At the vdW-DF3-opt2 level, ThNF (R-3m) shows a mean atomic volume of 15.6 Å3/atom.
According to r2SCAN meta-GGA, the CuNiY$_2$(110) surface (Fm$\bar{3}$m) (NM calculation) has a vacuum work function of 3.17 eV.
At the r2SCAN meta-GGA level, orthorhombic AlO$_3$Y shows a mean atomic volume of 10.2 Å3/atom. Experimentally, AlO3Y (P63/mmc) has a volume of 12.34 Å³/atom (diffraction).
At the HSE (33% exact exchange) defect and phase energies in mass action level, GaP, doped with 10^17.7 cm⁻³ Be, grown at 850 °C with anion share 0.45 and 10^−1 bar of hydrogen, annealed at 550 °C shows a supersaturation Δμ of -0.627 eV.